Formula & Space group & Case & Theory & Remark & Result & experiment \\
\hline
CrHfC & P3m1, #156 & - & rMS-RPBEl & - & volume 13.3 Å³/atom & - \\
Ag2ThBr6 & P-31m & - & BEEF-vdW & - & calculated smallest direct gap 2.969 eV & - \\
gallium germanium telluride & C2/m, #12 & +2.25% uniaxial strain along [100] & rVV10 & doubtful: it relaxed to a cell whose proportions differ from the given one's by over 8% & energy relative to the unstrained cell 3.187 meV/atom; uniaxial stress, positive in tension 1.545 GPa & - \\
Zn2Mg2S3Se & Pm, #6 & +1.6% uniaxial strain along [010], other dimensions held & PBEsol & - & lowest optical phonon at the zone centre (negative if imaginary) 64.37 cm⁻¹; mean electronic relative permittivity 5.261; long-wavelength refractive index (mean over directions) 2.294 & - \\
Pt3Ba2 & R-3m, #166 & - & MACE-MPA-0 (machine-learned potential) & - & shear modulus (Hill average) 22.97 GPa; Young's modulus (Hill average) 61.07 GPa; elastic constant C11 112.8 GPa; elastic constant C12 69.26 GPa; elastic constant C13 34.63 GPa; elastic constant C33 68.88 GPa & - \\
ordered AlP0.5Sb0.5 & Pmc21, #26 & +2.4% uniaxial strain along [001] & r2SCAN+D3(BJ)-ATM & without LO-TO splitting & top optical phonon 411 cm-1 & - \\
keutschite (Cu2AgAsS4) & - & - & MACE-MPA-0 (machine-learned potential) & - & volume 19.9 Å³/atom & - \\
Nb3Ni2 & I4/mmm & - & PBEsol & - & elastic constant C33 294.0 GPa; elastic constant C44 63.97 GPa; Drude plasma energy (mean over directions) 4.933 eV; Drude plasma energy (in the basal plane) 5.475 eV; Drude plasma energy (along c) 3.610 eV; resistivity times mean free path, ρλ (mean over directions) 8.857 10⁻¹⁶ Ω m² & - \\
Ta2PdRh3Al2 & I4mm & - & PBEsol & - & bulk modulus 229 GPa & - \\
ordered Rb1.5K0.5S & P-4m2, #115 & - & BLYP & - & bulk modulus 15 GPa & - \\
Ga2AgLiSe4 & I-4, #82 & - & PBEsol & doubtful & static permittivity 10.2 & - \\
In3Au2Sb & P-4m2, #115 & - & PBEsol & - & density of states within about 0.2 eV of the Fermi level 0.400 states/eV per atom; Drude plasma energy (mean over directions) 5.710 eV; Drude plasma energy (in the basal plane) 5.914 eV; Drude plasma energy (along c) 5.276 eV; resistivity times mean free path, ρλ (mean over directions) 13.55 10⁻¹⁶ Ω m²; resistivity times mean free path, ρλ (in the basal plane) 12.58 10⁻¹⁶ Ω m² & - \\
SnSe & P3m1 & - & r2SCAN+rVV10 & - & volume 30.4 Å³/atom & SnSe (Fm-3m): volume 27.27 Å³/atom (diffraction) \\
SnThK2S4 & P2/m, #10 & - & HISS+SOC & - & calculated smallest direct gap 2.378 eV; hole mass (harmonic mean over directions) 0.545 m_e & - \\
Al2InP3 & Cc, #9 & - & r²SCAN & - & static permittivity 10.5 & - \\
ZnHg3MgTe5 & R3m, #160 & - & LDA & - & volume 32.4 Å³/atom & - \\
Zn2Hg3S4Te & R3m, #160 & - & PBEsol & - & volume 24.5 Å³/atom & - \\
GeSiS4 & I-4 & - & HSE06 & - & calculated smallest direct gap 3.848 eV & - \\
germanium disulfide & I-42d, #122 & - & PBEsol on HSE06 bands + spin-orbit coupling & - & hole mobility at 300 K (in the basal plane) 27.00 cm²/(V s); hole mobility at 300 K (along c) 40.05 cm²/(V s); hole mobility at 300 K (along the stress) 27.00 cm²/(V s); hole mobility at 300 K (across the stress, on average) 33.53 cm²/(V s) & - \\
Ca4SnN4 & P-1 & - & r2SCAN+rVV10 & - & mean electron mass 0.30 m_e & - \\
ZrTi2CdIn2 & I4/mmm & - & BEEF-vdW & - & density of states within about 0.4 eV of the Fermi level 0.963 states/eV per atom & - \\
InAl3P2Sb2 & Cmm2 & - & r2SCANh & - & calculated smallest direct gap 1.279 eV & - \\
O1-NiO2 & P-3m1 & +1.5% uniaxial strain along [1-100] & rev-vdW-DF2 & without LO-TO splitting & top optical phonon 628 cm-1 & - \\
WSeCl4 & P-1 & - & r2SCAN+D3(BJ) & - & volume 26.6 Å³/atom & - \\